Task: estimate the RPBE result for Ga3As2Sb (space group I-4m2, No. 119).
Answer: arithmetic mean of the Voigt and Reuss shear moduli 33.56 GPa, VRH Young's modulus 82.44 GPa, elastic stiffness c11 100.1 GPa, elastic stiffness c12 17.32 GPa, elastic stiffness c13 34.25 GPa and elastic stiffness c33 82.90 GPa

Task: estimate the PBE result for Pt4Zn3Ge3 (space group P2/m, No. 10).
Answer: enthalpy of formation -0.39 eV per atom

Task: estimate the PBE0@PBE result for WSeS (tungsten sulfoselenide) (space group P-3m1, No. 164).
Answer: computed minimum direct band gap 2.010 eV
Measurements on WSeS (alloy, P63/mmc) find an optical gap of 1.77 eV (1 layer, micro-photoluminescence peak).

Q: What does PBE give for Hg5S2Se2Te (space group R3m, No. 160)?
A: The atomic volume is 30.4 Å3/atom.